DFT results

Calculations on monoclinic In₂Se₅ (Cc) (uniaxial strain ε = -3% along [100]) with HSE06+D3(BJ) yield a computed smallest direct gap of 2.118 eV.
Calculations on tetragonal Ba₃ZnP₂O (P4/mmm) (at 4.5 GPa) with evGW@r2SCAN yield a computed smallest direct gap of 1.296 eV.
With DFT-r2SCAN, we obtain for rhombohedral potassium hydrogen difluoride (R3̄m) a computed smallest direct gap of 7.507 eV.
With mBEEF, we obtain for monoclinic Cd₄In₂AsPN₈ (Pm) a computed smallest direct gap of 0.494 eV.
Calculations on monoclinic Mo₄SSe₃Te₄ (Cm) (under +2.4% shear between [010] and [100]) with HSE06@PBE yield a computed smallest direct gap of 1.361 eV.
With DSH, we obtain for SrCl2 (P63/mmc) a computed smallest direct gap of 6.400 eV. Measurements on SrCl2 (Fm-3m) find a band gap of 7.5 eV (Cl K and L2).
Calculations on tetragonal Ga₂TeSe₄ (I4/m) (uniaxial strain ε = -1% along [001]) with CAM-B3LYP yield a computed smallest direct gap of 5.075 eV, an energy relative to the unstrained structure of 0.722 meV/atom and a uniaxial stress (+ tensile, − compressive) of -0.871 GPa.
Calculations on monoclinic indium monoselenide (C2/m) with DFT (LDA) (remark: doubtful: the k-points may have missed a band edge, or a crossing of bands) yield a computed smallest direct gap of 1.226 eV. Experimentally, InSe (rhombohedral, R3m) has a smallest direct gap of 1.35 eV.